DFT results

B2 HfCo (Pm-3m) by r²SCAN+rVV10, corrected for spin-orbit coupling -> ΔHf -0.43 eV/atom [measured: formation enthalpy -85.7 kJ/mol (by direct synthesis calorimetry)]